Simulation summary

CuC4N2H4Cl2 (space group C2/m, #12); vdW-DF; cell volume per atom 13 Å3/atom; vs measured: volume 11.66 Å³/atom (293 K, diffraction)
Cl (space group I4/m); rVV10; cell volume per atom 29 Å3/atom; vs measured: Cl (Cmce): volume 29.05 Å³/atom (diffraction)
Mg6La4CuAg (space group Fmm2, #42); HSEsol; cell volume per atom 26 Å3/atom
Ta3Cr (space group P4/mmm, #123), +2% equibiaxial strain in (100); PBEsol; cell volume per atom 16 Å3/atom